DFT results

r2SCAN meta-GGA run on Os1 Se4 (space group C2/m, monoclinic) finished: enthalpy of formation = -0.06 eV per atom
MACE-MPA-0+D3(BJ) (machine-learned potential) run on Br1 Cl1 In2 O2 (space group Pmm2, orthorhombic) finished: atomic volume = 20.8 Å^3/atom
r²SCAN+D3(BJ) run on InAl2B5N8 (space group P3m1), on the lattice of GaAl2B5N8 finished: DOS within ~0.4 eV of EF = 0.194 states/eV per atom
GAM run on As1 H1 Li2 S4 (space group P1, triclinic) finished: enthalpy of formation = -0.51 eV per atom
MS-B86bl run on Ag1 Al3 Ni4 (space group P4/mmm, tetragonal) (remark: doubtful: it includes the strain energy of another functional's geometry) finished: enthalpy of formation = -0.47 eV per atom
LAK run on A-type lanthana, -1% axial strain in the [112̄0] direction finished: ΔE vs. the undeformed cell = 0.524 meV per atom, applied uniaxial stress (σ > 0 for tension) = -0.907 GPa
HSE06 hybrid DFT run on Rb1 Sc2 Te4 Tl1 (space group P6̄m2, hexagonal) finished: calculated band gap Eg = 1.33 eV
DFT-LDA run on ordered Sc₀.₆In₀.₄N (space group Immm, orthorhombic) (remark: doubtful) finished: direction-averaged hole mass mh (harmonic mean) = 0.529 m₀
r²SCAN+rVV10 run on zinc tin nitride (ZnSnN₂) (space group P2₁/c, monoclinic) finished: calculated band gap Eg = 0.46 eV
GGA-PBEsol run on BaSrZr2As4O16 (space group C2/m), +3.6% shear strain between [010] and [001] (remark: doubtful: the differences between the cells may be largely numerical noise or rounding) finished: effective mass of electrons = 0.89 m₀
r²SCANh run on Hf1 S3 Se5 Sn3 (space group P3m1, trigonal), ε_biax = -1% in the (0001) plane finished: calculated band gap Eg = 1.39 eV
r2SCAN meta-GGA run on WVSiGe3 (space group C2) finished: enthalpy of formation = 0.01 eV per atom
BEEF-vdW run on Cs2NaInBr6 (space group Fm-3m) finished: atomic volume = 37.5 Å^3/atom
r2SCAN meta-GGA run on Cu1 In1 O5 Sc2 (space group P3m1, trigonal), under 6 GPa finished: lattice constant a = 3.231 Å, cell parameter along the c axis = 11.50 Å, D_calc = 5.563 g/cm3, average nearest-neighbor distance ⟨dNN⟩ = 2.078 Å, min. O–1NN distance = 1.961 Å, maximum distance from O to its first-shell neighbors = 2.388 Å
TPSS run on Ag1 Cs1 O2 (space group Pmmm, orthorhombic) finished: calculated minimum direct band gap = 1.202 eV
r2SCAN meta-GGA run on Li2ZnSiTe4 (space group I-4) (remark: without LO-TO splitting) finished: highest phonon wavenumber at q = 0 (without LO–TO splitting) = 355 cm⁻¹
MS-B86bl run on Cu2 Ga1 Mn1 (space group Fm3̄m, cubic), moments aligned ↑↑↓↓ finished: maximum local spin moment = 3.825 μB
r²SCAN+D3(BJ) run on sodium hexachloropalladate (Na₂PdCl₆) (space group R3̄, rhombohedral) finished: effective mass of electrons = 1.79 m₀
GGA-PBEsol run on Hg2 Mg2 S3 Te1 (space group P4mm, tetragonal) finished: enthalpy of formation = -0.66 eV per atom
vdW-DF2 run on Ge1 Ti1 Zr1 (space group P6̄2m, hexagonal) finished: DOS within ~0.2 eV of EF = 0.745 states/eV per atom
MACE-MPA-0 (machine-learned potential) run on P1 Pd5 (space group Cmme, orthorhombic) finished: atomic volume = 15.2 Å^3/atom
PET-OMAD-S (machine-learned potential) run on tetragonal calcium titanium oxide finished: atomic volume = 11.0 Å^3/atom; vs experimental value: volume = 11.76 Å³/atom (298 K, diffraction)
r2SCAN meta-GGA run on Co5 Ir1 (space group P4/mmm, tetragonal) finished: net magnetization = 1.67 μ_B/atom
r2SCAN meta-GGA run on cubic CsPbBr3 (space group Pm-3m), -1.5% uniaxial strain along [001] finished: direction-averaged hole mass mh (harmonic mean) = 0.168 m₀, ΔE vs. the undeformed cell = 1.616 meV per atom, applied uniaxial stress (σ > 0 for tension) = -0.779 GPa; vs experimental value: unstrained CsPbBr3 (Pnma): hole mass = 0.26 m_e (angle-resolved photoelectron spectroscopy)
GGA-PBEsol run on Au1 F6 Ta1 (space group R3̄, rhombohedral) (remark: doubtful: it relaxed to a cell whose proportions differ from the given one's by over 8%) finished: direction-averaged hole mass mh (harmonic mean) = 2.361 m₀
HSE06 hybrid DFT run on Co2 Pt1 (space group Cmcm, orthorhombic), moments aligned ↑↑↓↓ finished: net magnetization = 0.00 μ_B/atom
EAM (force field) run on Pd1 Ta1 (space group P4/nmm, tetragonal), -1% axial strain in the [100] direction finished: ΔE vs. the undeformed cell = 0.277 meV per atom, applied uniaxial stress (σ > 0 for tension) = -0.525 GPa
GGA-PBEsol run on ordered Ta₀.₅Nb₀.₅As (space group Imm2, orthorhombic), ε_biax = +1.2% in the (001) plane finished: lowest ω_opt(Γ) (< 0 if imaginary) = 131.7 cm⁻¹
HSE06 hybrid DFT run on Ca1 O6 Se1 Si1 (space group P312, trigonal) finished: calculated band gap Eg = 5.33 eV
SCAN run on Bi1 Cd2 Ga1 O6 (space group R3, rhombohedral) finished: calculated minimum direct band gap = 0.504 eV
HSE06 hybrid DFT run on ordered MnSn₀.₅Ge₀.₅ (space group I4mm, tetragonal), ε_biax = +2% in the (001) plane finished: DOS within ~0.2 eV of EF = 0.227 states/eV per atom, ⟨vF⟩ = 2.340 10⁵ m/s, ΔE vs. the undeformed cell = 7.564 meV per atom, mean in-plane stress σ∥ (positive = tensile) = 4.384 GPa
PET-OMat-S (machine-learned potential) run on Ga1 Pu3 (space group P4mm, tetragonal) finished: enthalpy of formation = -0.20 eV per atom; vs experimental value: Ga1 Pu3 (Pm-3m): formation enthalpy = -158.2 kJ/mol (solution calorimetry)